Calculated properties

Task: estimate the AM05 result for MgNb2O6 (magnesium metaniobate) in C2/m.
Answer: calculated band gap 3.95 eV
As measured, MgNb2O6 (Pbcn) has an optical gap of 4.2 eV (single crystal, 15 K, optical absorption edge).